HSE06@PBE run on GaAl2BN4 [Pm], at 12 GPa finished: calculated smallest direct gap = 4.931 eV
DFT (PBEsol) run on Li2TaNbO6 [R-3], +1% uniaxial strain along [11-20] finished: calculated smallest direct gap = 2.941 eV
HSEsol run on FePS3 [C2/m] (remark: not the ground state) finished: calculated smallest direct gap = 2.619 eV, largest spin moment on one atom = 3.501 μB [observed: ordered moment 4.52 μB (monoclinic layered, single crystal, for Fe, 2 K, single-crystal neutron diffraction)]
GFN1-xTB (tight binding) run on rock-salt AgCl [Fm-3m], +1.6% uniaxial strain along [001] finished: calculated smallest direct gap = 3.118 eV [observed: unstrained AgCl (Fm-3m): smallest direct gap 5.15 eV]
HSE06@PBE run on GaPO4 [C2221] finished: calculated smallest direct gap = 6.272 eV [observed: GaPO4 (P3121): band gap 7.1 eV]
HSE06@PBE run on GaBNP [P-6m2], +0.8% uniaxial strain along [11-20] finished: calculated smallest direct gap = 0.861 eV
DFT (PBEsol) run on In3Se2S, sheet finished: calculated smallest direct gap = 1.498 eV
r2SCAN meta-GGA run on rhombohedral BaTiO3 [R3m], at 10 GPa finished: calculated smallest direct gap = 2.820 eV [observed: BaTiO3 (tetragonal, P4mm) at ambient pressure: smallest direct gap 3.13 eV (single crystal, 298 K, from k^2 extrapolation, optical absorption edge)]
HSE06+D3(BJ)-ATM run on Ba3ZrTi2O9 [Amm2], -1% biaxial strain in the (001) plane finished: calculated smallest direct gap = 3.706 eV
PBE+D3(BJ) run on LuAl2GaO6 [R3] finished: calculated smallest direct gap = 4.198 eV
TPSS run on 2H delafossite CuAlO2, at 4 GPa finished: calculated smallest direct gap = 2.614 eV
HSE06@PBE run on CaMgRb2F6 [Fm-3m], +1% uniaxial strain along [001] finished: calculated smallest direct gap = 8.876 eV
r2SCANh run on La2ScLuO6 [Pm] finished: calculated smallest direct gap = 4.790 eV
DFT-LDA run on SiSn [R-3m] finished: calculated smallest direct gap = 0.450 eV
GLLB-SC run on Cu2CdTiTe4 [I-42m], +0.5% uniaxial strain along [110] finished: calculated smallest direct gap = 1.060 eV
HSE06@PBE run on Hg2P3Cl [C2/c], +0.8% uniaxial strain along [100] finished: calculated smallest direct gap = 2.207 eV
HSE06@PBE run on HfO2 [P42/nmc], +0.5% uniaxial strain along [001] finished: calculated smallest direct gap = 6.553 eV [observed: unstrained HfO2 (monoclinic, P21/c): smallest direct gap 5.61 eV (powder, 300 K, diffuse reflectance)]
DFT-LDA run on β-SnS [Cmcm] (remark: doubtful) finished: calculated smallest direct gap = 0.930 eV [observed: SnS (orthorhombic, Pnma): smallest direct gap 1.3 eV (approximate)]
BLYP run on SrPbTi2O6 [I-42m], +1% biaxial strain in the (001) plane finished: calculated smallest direct gap = 2.003 eV
HSE06@PBE run on In4P3As [Cm], -1% biaxial strain in the (010) plane finished: calculated smallest direct gap = 1.068 eV
HSE06 hybrid DFT run on Cd3BeSe3Te [P3m1] finished: calculated smallest direct gap = 1.831 eV
GLLB-SC run on Cd3S2Se [P3m1], +2% uniaxial strain along [0001] finished: calculated smallest direct gap = 1.502 eV
LDA (VWN) run on rutile (TiO2) finished: calculated smallest direct gap = 1.834 eV [observed: smallest direct gap 3.2 eV (rutile)]
HSE06 hybrid DFT run on TiSiO4 [F-43m] finished: calculated smallest direct gap = 6.123 eV